Calculated properties

B2AsN (R3m, rhombohedral) / SevenNet-l3i5 (machine-learned potential) / average volume per atom: 9.6 Å³ per atom
AgInAsCl (P3m1, trigonal), +2% isotropic strain within the (0001) plane / BLYP / average volume per atom: 32.2 Å³ per atom
WSnS4 (P-3m1, trigonal) / rev-vdW-DF2 / average volume per atom: 20.3 Å³ per atom
Cd3Hg3S5Se (P3m1, trigonal), -1% isotropic strain within the (0001) plane / DFT-PBEsol / average volume per atom: 25.5 Å³ per atom
Al2PBr (R-3m, rhombohedral), under an applied pressure of 1.5 GPa / DFT-PBE / average volume per atom: 20.1 Å³ per atom
Fe2Co2PtNi3 (Pmm2, orthorhombic), -2.4% [100] uniaxial strain / DFT-PBE / average volume per atom: 11.8 Å³ per atom
germanium dioxide (Pccn, orthorhombic), +1.5% isotropic strain within the (001) plane / DFT (r2SCAN) / average volume per atom: 16.2 Å³ per atom [measured: unstrained GeO2 (P42/mnm): volume = 9.23 Å³/atom (diffraction)]
GaAl6P7 (R3m), +3% uniaxial strain along [1-100] / DFT-PBEsol / average volume per atom: 20.7 Å³ per atom